First-principles data

1. Hf2Zn2Ga (space group Cmmm), (110) surface, 12.0 Å film: HSE12+SOC calculated Eg 0.0 eV
2. TaRh4Al5 (space group P4/mmm), (110) surface, 8.3 Å film: r2SCAN+SOC calculated Eg 0.0 eV
3. FeIn2S4 (101) surface (space group I-42m), 14.8 Å slab: r²SCAN (remark: doubtful: so small a gap may close between the k-points) calculated Eg 0.0 eV; vs expt.: bulk FeIn2S4 (alloy, Fd-3m): band gap 1.46 eV (20 K, optical transmission)
4. Y3Sc3RhPb2 (space group P-62m): DFT-LDA calculated Eg 0.0 eV